First-principles data

ZnS (space group I-4m2), at a (001) biaxial strain of -1% | PBEsol | lattice constant a 3.751 Å | lattice constant c 5.423 Å
NbGaC2 (space group P-3m1) | PBEsol | lattice constant a 3.531 Å | lattice constant c 9.508 Å | density 6.037 g/cm³ | mean distance to the nearest neighbour 2.055 Å | shortest distance between two atoms 2.052 Å
Ga2Al3NP4 (space group Cm), Ga-site Cd (CdGa) (next to 4 P), 1 out of 6 | PBEsol | lattice constant a 12.37 Å | lattice constant b 3.680 Å | lattice constant c 9.179 Å | mean distance from the doped site to its 4 nearest neighbours 2.474 Å | change in volume per atom 1.160 %
Ta2NbRu9 (space group Cmmm), Ru-site Pt (PtRu) (site 2 of 4), doped with 11.1% platinum | r²SCAN | lattice constant a 5.485 Å | lattice constant b 16.48 Å | lattice constant c 3.889 Å | mean distance from the doped site to its 12 nearest neighbours 2.765 Å | change in volume per atom 0.568 %
α-BiB3O6 (space group C2), Sn substituting for B (3-fold site), 1 in 12 | r²SCAN | lattice constant a 6.867 Å | lattice constant b 5.582 Å | lattice constant c 6.604 Å | mean distance from the doped site to its 3 nearest neighbours 2.009 Å | change in volume per atom 6.155 %
L12 PdPt3, Pd-site Cd (CdPd), doped with 25% cadmium | PBE | lattice constant a 3.978 Å | mean distance from the doped site to its 12 nearest neighbours 2.833 Å | change in volume per atom 1.552 %
AgAlAs2P2 (space group C2), As-site Se (SeAs), 1 out of 8 | r²SCAN | lattice constant a 10.43 Å | lattice constant b 4.322 Å | lattice constant c 7.291 Å | mean distance from the doped site to its 4 nearest neighbours 2.686 Å | change in volume per atom 0.308 %
SnGe2 (space group P3m1), Ge-site As (AsGe) (next to 3 Ge and 1 Sn), 1 out of 16 | r²SCAN | lattice constant a 4.263 Å | lattice constant c 10.34 Å | mean distance from the doped site to its 4 nearest neighbours 2.634 Å | change in volume per atom 1.002 %
Ga3Al2Sb5 (space group Cm) | PBEsol | lattice constant a 7.514 Å | lattice constant b 4.341 Å | lattice constant c 17.87 Å
NbP (space group P-6m2) | PBEsol | lattice constant a 3.291 Å | lattice constant c 3.320 Å
MoTe2 (space group P21/m) | PBE+D3(BJ) | lattice constant a 6.331 Å | lattice constant b 3.461 Å | lattice constant c 13.20 Å | density 8.085 g/cm³ | mean distance to the nearest neighbour 2.722 Å | β of the conventional cell 94.12 ° [measured: a = 6.32, b = 3.469, c = 13.86 Å (1T' monoclinic, single crystal, 300 K, single-crystal X-ray diffraction, on the paper's own axes), density = 7.67 g/cm³ (β, monoclinic)]
HfWO4 (space group Cmmm), W-site Ta (TaW), 1 out of 4 | r²SCAN | lattice constant a 6.779 Å | lattice constant b 6.974 Å | lattice constant c 3.048 Å | mean distance from the doped site to its 6 nearest neighbours 2.021 Å | change in volume per atom 0.748 %
PtNiGeSi (space group Pmn2_1) | PBEsol | lattice constant a 3.542 Å | lattice constant b 5.425 Å | lattice constant c 5.873 Å | density 10.43 g/cm³ | mean distance to the nearest neighbour 2.365 Å | shortest distance between two atoms 2.328 Å
TaNbC2 (space group C2/m) | PBEsol | lattice constant a 9.942 Å | lattice constant b 4.434 Å | lattice constant c 6.293 Å | density 11.28 g/cm³ | mean distance to the nearest neighbour 2.209 Å | β of the conventional cell 108.4 °
tetragonal PbTiO3, Ti-site In (InTi), 1 out of 6 | PBEsol | lattice constant a 3.829 Å | lattice constant c 4.579 Å | mean distance from the doped site to its 5 nearest neighbours 2.104 Å | change in volume per atom 6.718 %
BiSbSe3 (space group Pnma) | PBEsol | lattice constant a 11.64 Å | lattice constant b 4.044 Å | lattice constant c 11.43 Å | density 7.007 g/cm³ | mean distance to the nearest neighbour 2.731 Å | shortest distance between two atoms 2.635 Å
wurtzite CdTe (space group P6_3mc), Te-site Bi (BiTe), 5.56% Bi-doped, under -3% (0001) epitaxial strain | PBE | lattice constant a 4.535 Å | lattice constant c 7.882 Å | mean distance from the doped site to its 4 nearest neighbours 2.853 Å | change in volume per atom 0.559 %
Ba3ZrSn2O9 (space group P4/mmm), K substituting for Ba (site 1 of 2), 1 in 6 | PBEsol | lattice constant a 4.156 Å | lattice constant c 12.42 Å | mean distance from the doped site to its 12 nearest neighbours 2.975 Å | change in volume per atom -0.242 %
Mo4S3Se2Te3 (space group Cm) | PBE+D3(BJ) | lattice constant a 26.51 Å | lattice constant b 3.308 Å | lattice constant c 5.680 Å | β of the conventional cell 98.78 °
GaAlO3 (space group Cm), N substituting for O (next to 3 Ga), 8.33% N | PBEsol | lattice constant a 12.12 Å | lattice constant b 2.992 Å | lattice constant c 5.734 Å | mean distance from the doped site to its 3 nearest neighbours 1.907 Å | change in volume per atom 1.191 %
In4P3As (space group Pm) | PBE | lattice constant a 6.964 Å | lattice constant b 4.241 Å | lattice constant c 7.350 Å
La2Ti2O7 pyrochlore, Ti-site Sb (SbTi), 1 out of 8 | PBEsol | lattice constant a 10.43 Å | mean distance from the doped site to its 6 nearest neighbours 2.087 Å | change in volume per atom 1.671 %
Ga2Al2SnO8 (space group C2/m) | r²SCAN | lattice constant a 11.96 Å | lattice constant b 3.054 Å | lattice constant c 9.467 Å | β of the conventional cell 123.2 °
CsCrCl3 (space group C2/m) | r²SCAN (remark: not the ground state) | lattice constant a 12.62 Å | lattice constant b 7.223 Å | lattice constant c 6.260 Å | density 3.391 g/cm³ | mean distance to the nearest neighbour 2.645 Å | β of the conventional cell 91.46 °
Cd2ZnTe3 (space group Cm), Zn-site Ag (AgZn), 1 out of 5 | PBEsol | lattice constant a 7.765 Å | lattice constant b 13.45 Å | lattice constant c 4.494 Å | mean distance from the doped site to its 4 nearest neighbours 2.725 Å | change in volume per atom 0.324 %
Zr2NiZnAl2 (space group C2/m) | PBEsol | lattice constant a 9.887 Å | lattice constant b 3.807 Å | lattice constant c 5.237 Å | density 6.077 g/cm³ | mean distance to the nearest neighbour 2.553 Å | β of the conventional cell 91.94 °
ScAgGe (space group P31m) | r²SCAN | lattice constant a 6.882 Å | lattice constant c 4.033 Å
MoWSe4 (space group P-3m1), W-site Cr (CrW), doped with 16.7% chromium | rev-vdW-DF2 (remark: doubtful) | lattice constant a 3.297 Å | lattice constant c 26.06 Å | mean distance from the doped site to its 6 nearest neighbours 2.463 Å | change in volume per atom -0.661 %
Ti2NbTa2C5 (space group R3m), C-site P (PC) (site 3 of 5), doped with 20% phosphorus | r²SCAN | lattice constant a 3.169 Å | lattice constant c 40.65 Å | mean distance from the doped site to its 6 nearest neighbours 2.604 Å | change in volume per atom 9.127 %
D022 NbAl3 (space group I4/mmm), Ga substituting for Al (site 2 of 2), 1 in 27 | r²SCAN | lattice constant a 3.828 Å | lattice constant c 8.570 Å | mean distance from the doped site to its 12 nearest neighbours 2.820 Å | change in volume per atom -0.098 %
SnZnSe2 (space group R3m) | PBE+D3(BJ) | lattice constant a 3.980 Å | lattice constant c 23.48 Å | density 5.292 g/cm³ | mean distance to the nearest neighbour 2.563 Å | mean spacing of the layers 7.825 Å
tetragonal WSi2 (space group I4/mmm) | PBEsol | lattice constant a 3.205 Å | lattice constant c 7.828 Å [measured: a = 3.211 Å (tetragonal)]